At the PBEsol level, Ag substituting for Fe in FeB in Cmcm (1 in 12) shows a density of states within about 0.4 eV of the Fermi level of 0.750 states/eV per atom, a spin polarisation near the Fermi level of -47.85 %, a net spin moment of the cell of 10.29 μB and a largest spin moment on one atom of 1.110 μB.
According to vdW-DF-cx, a neutral Pd-on-Ge antisite in Ca3PdGa3Ge2 in P31m (54-atom cell) has a density of states within about 0.4 eV of the Fermi level of 0.346 states/eV per atom.
At the r2SCAN-L level, tantalum on the niobium site (next to 3 Nb, 1 Ru and 12 V) in rhombohedral Nb3V8Ru intermetallic in R3m (Ta doping level: 16.7%) shows a density of states within about 0.4 eV of the Fermi level of 0.869 states/eV per atom.
According to PBEsol, copper on the palladium site (next to 2 Ga, 8 Pd and 2 Zr) in tetragonal ZrPd6Ga intermetallic in P4/mmm (1/24 substitution) (remark: doubtful) has a density of states within about 0.4 eV of the Fermi level of 0.377 states/eV per atom.
At the PBEsol level, rhombohedral Mg3Zn8Al intermetallic in R3m shows a density of states within about 0.4 eV of the Fermi level of 0.299 states/eV per atom.
At the vdW-DF-C09 level, body-centered tetragonal In shows a density of states within about 0.4 eV of the Fermi level of 0.408 states/eV per atom.
According to PBEsol, tantalum on the platinum site (11-fold site) in trigonal platinum silicide (Pt2Si) in P31m (1/18 substitution) has a density of states within about 0.4 eV of the Fermi level of 0.289 states/eV per atom.
At the r2SCAN level, zirconium on the hafnium site (next to 3 Se and 3 Te) in trigonal Hf2SnSe4Te2 in P3m1 (1/8 substitution) shows a density of states within about 0.4 eV of the Fermi level of 0.171 states/eV per atom.
At the PBEsol level, tungsten on the tantalum site (site 4 of 5) in trigonal tantalum niobium carbide (Ta5NbC3) in P3m1 (1/20 substitution) shows a density of states within about 0.4 eV of the Fermi level of 0.322 states/eV per atom.
According to LDA, Ta3GaN in Cmcm has a density of states within about 0.4 eV of the Fermi level of 0.411 states/eV per atom.
At the r2SCAN level, gallium on the silicon site in hexagonal barium zinc silicide (BaZnSi) in P6_3/mmc (Ga doping level: 25%) shows a density of states within about 0.4 eV of the Fermi level of 0.430 states/eV per atom.
At the r2SCAN+D3(BJ) level, niobium on the tantalum site (site 2 of 2) in 6R-TaS2 (Nb doping level: 12.5%) (remark: doubtful: the cells may differ in a second way, such as a distortion that only some of them made, so their differences needn't come from the stated change) shows a density of states within about 0.4 eV of the Fermi level of 0.481 states/eV per atom.
According to PBEsol, trigonal Ba2Ag intermetallic in P-3m1 has a density of states within about 0.4 eV of the Fermi level of 1.016 states/eV per atom.
According to PBEsol, Sr2Cu4InGe3 in P-4m2 has a density of states within about 0.4 eV of the Fermi level of 0.429 states/eV per atom.
According to HSE06, orthorhombic Sr7Pd2Ag2 intermetallic in Imm2 has a density of states within about 0.4 eV of the Fermi level of 0.507 states/eV per atom.
At the optPBE-vdW level, orthorhombic LuFeO3 shows a density of states within about 0.4 eV of the Fermi level of 0.661 states/eV per atom, a spin polarisation near the Fermi level of -48.48 % and a largest spin moment on one atom of 2.945 μB. When LuFeO3 (P63cm) is measured, the ordered moment is 2.84 μB (for Fe, 6 K, neutron diffraction).